Q: What does rVV10 give for Al₃Pd₂Sm in P6/mmm?
A: The lattice constant a is 5.450 Å and the lattice constant c is 4.273 Å.
Experiment gives it a = 5.413, c = 4.2 Å (diffraction).

Task: estimate the OFR2 result for YbP in Fm-3m.
Answer: net moment 0.00 μB per atom

Task: estimate the r²SCAN+rVV10 result for ZrB₁₂ in Fm-3m.
Answer: bulk modulus 241 GPa
In experiments on it, the bulk modulus is 234 GPa (from elastic constants measured at low temperature).

Task: estimate the rVV10 result for ZnS₂ in Pa-3.
Answer: lattice constant a 6.035 Å
As measured, ZnS2 (Pa-3) has a = 5.954 Å (pyrite, synthesized under high pressure).

Q: What does r²SCAN+rVV10, corrected for spin-orbit coupling give for Tl3AsSe3 in R3m?
A: The energy of formation is -0.32 eV per atom.

Task: estimate the PBE+D3 result for half-Heusler SnPtMn in F-43m.
Answer: lattice constant a 6.148 Å
Experiment gives SnPtMn (F-43m) a = 6.25 Å (cubic half-Heusler, 300 K, powder XRD).

Task: estimate the RPBE result for RbCaF3 in Pm-3m.
Answer: energy of formation -3.35 eV per atom

Task: estimate the PBE result for orthorhombic YFeO3 in Pnma.
Answer: calculated band gap 0.58 eV
In the lab, it shows a band gap of 2.58 eV.

Q: What does revPBE+D3 give for orthorhombic PbCsBr₃?
A: The isotropic shear modulus is 5.99 GPa, the isotropic Young's modulus is 16.1 GPa, the isotropic Poisson's ratio is 0.342, the elastic constant C11 is 24.5 GPa, the elastic constant C12 is 12.8 GPa and the elastic constant C13 is 14.9 GPa.
Measurements on PbCsBr3 (Pnma) find a Young's modulus of 15.8 GPa.

Q: What does optB86b-vdW give for UAs₂ in P4/nmm?
A: The lattice constant a is 3.946 Å and the lattice constant c is 8.021 Å.
As measured, it has a = 3.962, c = 8.134 Å.

Q: What does revPBE+D3 give for CsCl-type TlI in Pm-3m (remark: D3 may have made this false)?
A: The calculated least direct gap is 2.28 eV.
Measurements on TlI (Cmcm) find a band gap of 2.8 eV.

Q: What does vdW-DF3-opt2 give for KB₆ in Pm-3m?
A: The lattice constant a is 4.201 Å.
Measurements on KB6 (Pm-3m) find a = 4.233 Å (cubic).

Q: What does HSE06 give for Tl2Ba2CaCu2O8 in I4/mmm?
A: The Debye temperature is 344 K.
In the lab, it shows a Debye temperature of 250 K (calorimetric, low-temperature limit, approximate).

Task: estimate the r²SCAN0 result for BaNaP₃O₉ in P2₁2₁2₁ (on the r2SCAN structure).
Answer: calculated least direct gap 8.62 eV

Q: What does RPBE give for TiLi₂GeO₅ in P4/nmm?
A: The electronic permittivity is 3.60.

Task: estimate the r2SCAN result for tetragonal Mn2Sb in P4/nmm.
Answer: spin moment of Mn 4.25 μB
Experiment gives it an ordered moment of 2.1 μB (for Mn, site I, neutron diffraction).

Q: What does PBE give for m-GaTe?
A: The lattice constant a is 19.022 Å, the lattice constant b is 4.145 Å, the lattice constant c is 11.122 Å and the cell angle β is 109.34 degrees.
Measurements on GaTe (C2/m) find a = 17.404, b = 4.077, c = 10.456 Å (on the paper's own axes).

Q: What does LDA give for Mn₂SiO₄ olivine?
A: The spin moment of Mn is 4.00 μB.
As measured, it has an ordered moment of 4.33 μB (tephroite, single crystal, for Mn, 20 K, M2 site, antiferromagnetic component, in applied magnetic field, polarized neutron diffraction).

Q: What does BLYP give for fluorite ThO₂?
A: The volume is 15.3 Å³ per atom.
In experiments on ThO2 (Fm-3m), the volume is 14.57 Å³/atom (diffraction).

Q: What does HSE06+D3 give for Ga₂EuSe₄ in Fddd?
A: The lattice constant a is 12.624 Å, the lattice constant b is 21.049 Å and the lattice constant c is 21.228 Å.
In the lab, it shows a = 12.736, b = 21.336, c = 21.579 Å (diffraction, on the paper's own axes).

Q: What does r²SCAN+D3 give for AlYO₃ in Pnma?
A: The lattice constant a is 5.305 Å, the lattice constant b is 7.356 Å and the lattice constant c is 5.166 Å.
Measurements on it find a = 3.68 Å (perovskite, pseudocubic one-formula cell, on the paper's own axes).

Task: estimate the PBE+D3 result for farringtonite Mg₃P₂O₈ in P2₁/c.
Answer: lattice constant a 5.105 Å, lattice constant b 8.243 Å, lattice constant c 8.871 Å and cell angle β 121.23 degrees
When it is measured, a = 5.07 Å (Weissenberg photographs, on the paper's own axes).

Q: What does LDA give for CeB₆ in Pm-3m?
A: The energy of formation is -0.49 eV per atom.
Measurements on it find a formation enthalpy of -81 kcal/mol (298 K).

Task: estimate the B3LYP result for Ru₂CeSi₂ in I4/mmm.
Answer: lattice constant a 4.261 Å and lattice constant c 9.997 Å
When it is measured, a = 4.197, c = 9.797 Å (body-centred tetragonal ThCr2Si2 type, diffraction).

Q: What does HSE06+D3 give for HgTlCl₃ in Pnma (remark: D3 may have made this false)?
A: The calculated least direct gap is 3.76 eV.
Experimentally, HgTlCl3 (Pnma) has a band gap of 2.74 eV (single crystal, 292 K, optical absorption edge).

Task: estimate the r2SCAN result for T′-phase CuNd₂O₄.
Answer: energy of formation -2.84 eV per atom

Q: What does r²SCAN+D3 give for PbCsI₂Br in Pnma?
A: The calculated band gap is 2.16 eV.

Q: What does PBEsol give for rutile ZnF₂ (on the r2SCAN structure) (remark: on the structure from r²SCAN)?
A: The electronic permittivity is 2.61.

Task: estimate the G0W0@r²SCAN result for sanmartinite (WZnO₄) (on the r2SCAN structure).
Answer: calculated band gap 4.58 eV

Task: estimate the optB86b-vdW result for NdB₆ in Pm-3m.
Answer: lattice constant a 4.128 Å
In the lab, it shows a = 4.11 Å (CaB6 type (D21)).

Q: What does MS2 give for AlSb?
A: The lattice constant a is 6.184 Å.
In experiments on AlSb (F-43m), a = 6.136 Å (sphalerite, 298 K).

Q: What does optB86b-vdW give for rock-salt BaO in Fm-3m?
A: The elastic constant C33 is 136 GPa, the elastic constant C44 is 33.9 GPa and the elastic constant C66 is 33.9 GPa.
When it is measured, the C44 is 34.4 GPa (cubic, single crystal, 298 K).